DFT results

Q: What does GGA-PBE give for tetragonal LaOCl (P4/nmm)?
A: The net spin moment is 0.00 μB per atom.

Task: estimate the HSE result for CsSnBSe3 (R3, #146).
Answer: calculated direct band gap 2.01 eV

Q: What does r²SCAN+rVV10 give for ordered In0.5Al0.5Cl2 (Pnma, #62)?
A: The volume per atom is 28.2 Å³ per atom.
When it is measured, the volume is 29.78 Å³/atom (298 K, diffraction).

Q: What does r²SCAN+rVV10 give for Na3YCl6 (Fm-3m, #225)?
A: The enthalpy of formation is -2.20 eV/atom.

Task: estimate the HSE result for Tl3OBr (P63/mmc, #194).
Answer: calculated Eg 1.84 eV

Q: What does HSE give for ordered Cs0.5Li0.5BF4 (R-3, #148)?
A: The net spin moment is 0.00 μB per atom.

Q: What does r²SCAN give for AgBiO2 (C2/c, #15)?
A: The density is 7.95 g/cc, the formation energy with respect to competing phases is 74 meV/atom and the cohesive energy per atom is 3.50 eV/atom.

Task: estimate the r²SCAN result for AgTe (Pmmn).
Answer: density 7.27 g/cc, formation energy with respect to competing phases 29 meV/atom, cohesive energy per atom 2.61 eV/atom and DOS(EF) 0.37 per eV per atom
As measured, AgTe (empressite, Pnma) has a density of 7.58 g/cm³ (from X-ray cell).